Compound & Symmetry & measured & Theory & Result \\
\hline
CdGaAsS & R3m & - & HSE06 & calculated direct gap E$_g$^dir 1.47 eV \\
ZnCu$_2$GeTe$_2$S$_2$ & P1 & - & HSE06 & calculated direct gap E$_g$^dir 1.34 eV; density 5.30 g/cc; energy relative to competing phases 43 meV/atom \\
InLuO$_3$ & Ibca & InLuO3 (P63cm): density 8.3 g/cm³ & HSE06 & calculated direct gap E$_g$^dir 3.60 eV; density 8.27 g/cc; energy relative to competing phases 27 meV/atom \\
Ba2B4Se13 & P21/c & - & HSE06 & calculated direct gap E$_g$^dir 2.25 eV \\
1T-ZrSe2 & P-3m1 & smallest direct gap 1.61 eV & vdW-DF3-opt2 & calculated direct gap E$_g$^dir 0.96 eV \\
ordered CuGa$_{0.5}$Al$_{0.5}$SeS & C2 & - & HSE06 & calculated direct gap E$_g$^dir 2.19 eV; calculated band gap including spin-orbit coupling 2.17 eV; density 4.54 g/cc; energy relative to competing phases 29 meV/atom \\
Be$_2$MgAs$_2$ & P-3m1 & - & HSE06 & calculated direct gap E$_g$^dir 3.16 eV \\
GaKTe$_2$ & I-42d & - & HSE06 & calculated direct gap E$_g$^dir 2.13 eV \\
NbTiSbO$_6$ & Cc & - & r2SCAN & calculated direct gap E$_g$^dir 2.64 eV \\
CdZnS2 & P-4m2 & - & HSE06 & calculated direct gap E$_g$^dir 2.52 eV; calculated band gap including spin-orbit coupling 2.49 eV; density 4.45 g/cc; energy relative to competing phases 18 meV/atom \\
Tl3BSe2S & P21/m & - & HSE06 & calculated direct gap E$_g$^dir 1.52 eV; calculated band gap including spin-orbit coupling 1.09 eV \\
Ti2Si2O7 & C2/m & - & HSE06 & calculated direct gap E$_g$^dir 3.18 eV; density 3.62 g/cc; energy relative to competing phases 22 meV/atom \\